Bi3SbSn4O14 (R-3m) was studied in BLYP, where its theoretical band gap equals 2.39 eV.
GeSb2Se4 (R3m) was studied in HSE06, where its theoretical band gap equals 0.35 eV.
Within PBEsol, Co6Fe4NiPt (Fmm2) is found to have a theoretical band gap of 0.00 eV.
Within PBEsol, the (001) face of Ti4VN5 (Immm) (7.4 Å thick film) is found to have a theoretical band gap of 0.00 eV.
The (11-20) face of CaGe2 (P-3m1) (6.1 Å thick film) was studied in rev-vdW-DF2, where its theoretical band gap equals 0.00 eV.
Within PBE, the (001) surface of Mo3Ge2Si4 (C2/m) (18.6 Å film) is found to have a theoretical band gap of 0.00 eV.
Within HSE06@PBE, CaSO4 (F-43m) is found to have a theoretical band gap of 6.68 eV.
The (11-20) face of ordered Sn0.5Ge0.5S0.5Te0.5 (R3m) (8.3 Å thick film) was studied in PBEsol, where its theoretical band gap equals 0.65 eV.
The (0001) face of C40 NbSi2 (P6422) (11.0 Å thick film) was studied in r2SCAN, where its theoretical band gap equals 0.00 eV. As measured, bulk NbSi2 (P6222) has a band gap of 0 eV (a metal, no gap).
Within LDA, a two-dimensional crystal of 3R-ZrCl2 (number of layers: 1) is found to have a theoretical band gap of 0.99 eV.
SrSnN2 (P4/nmm) was studied in HSE03, where its theoretical band gap equals 1.30 eV.
The (100) face of ordered Mg0.2Zn0.8S (I-4) (12.8 Å thick film) was studied in PBE0@PBE, where its theoretical band gap equals 3.50 eV.
Within HSE06@PBE, the (010) face of ordered In0.2Ga0.8P0.6As0.4 (Cm) (5.9 Å thick film) is found to have a theoretical band gap of 0.96 eV.
ordered BiSbSe1.5Te1.5 (Cm) was studied in HSE06 (remark: doubtful: the step to a band edge, which was taken from another method's bands, may not hold here), where its theoretical band gap equals 0.00 eV.
A (101) film of CuO (about 8 Å thick, with Se for the outermost O) was studied in PBE, where its theoretical band gap equals 0.00 eV.
The (100) face of ordered Ga0.6Al0.4As (Imm2) (6.1 Å thick film) was studied in LDA, where its theoretical band gap equals 0.34 eV. Measurements on Ga0.6Al0.4As (alloy, F-43m) find a band gap of 1.92 eV (film, 296 K, band-edge photoluminescence peak energy, composition by AES).
The (11-20) face of ordered In0.5Ga0.25Al0.25N (P3m1) (5.1 Å thick film) was studied in PBE0@PBE, where its theoretical band gap equals 2.30 eV.
Within HSE06@PBE, AgPS3 (C2/m) is found to have a theoretical band gap of 2.37 eV.
Within HSE06@PBE, a two-dimensional crystal of Sb2SSeTe (Pm) (number of layers: 1) is found to have a theoretical band gap of 1.18 eV.
The (010) surface of GaAlN2 (Cm) (6.3 Å film) was studied in HSE06@PBE, where its theoretical band gap equals 3.48 eV.
In2GaAlP4 (Pmm2) was studied in HSE06@PBE, where its theoretical band gap equals 1.90 eV. In the lab, Al0.25Ga0.25In0.5P (alloy, F-43m) shows a band gap of 2.25 eV (disordered alloy, at direct-indirect crossover composition).
Within HSE06@PBE, the (10-10) face of 4H-SiC (10.7 Å layer with hydrogen surface passivation) is found to have a theoretical band gap of 3.59 eV. Experiment gives bulk SiC (4H, P63mc) a band gap of 3.2 eV (300 K).
Within HSE06@PBE, the (110) face of Li2ClF (P4/mmm) (9.5 Å thick film) (remark: doubtful: the cells may differ in a second way, such as a distortion that only some of them made, so their differences needn't come from the stated change) is found to have a theoretical band gap of 7.68 eV.
Within PBE+D3(BJ), SnSSe (P63mc) is found to have a theoretical band gap of 0.61 eV. As measured, SnSSe (alloy, P-3m1) has a band gap of 1.59 eV (nanostructure, diffuse reflectance).